In experiments on As2Te3 (C2/m), the volume is 28.25 Å³/atom (diffraction). We ran DFT-PBEsol on As2Te3 (No. 167) and found that its volume is 29.2 Å³ per atom. When Hf3Zr3PtSb2 (P-62m) is calculated with hybrid DFT (HSE06), the volume is 21.5 Å³ per atom. We ran DFT (r2SCAN) on NiFeSb2O8 (Cmmm) and found that its volume is 10.6 Å³ per atom. We ran hybrid DFT (HSE06) on VCoGe2 (P4/nmm) (-1% biaxial strain in the (001) plane) and found that its volume is 13.1 Å³ per atom.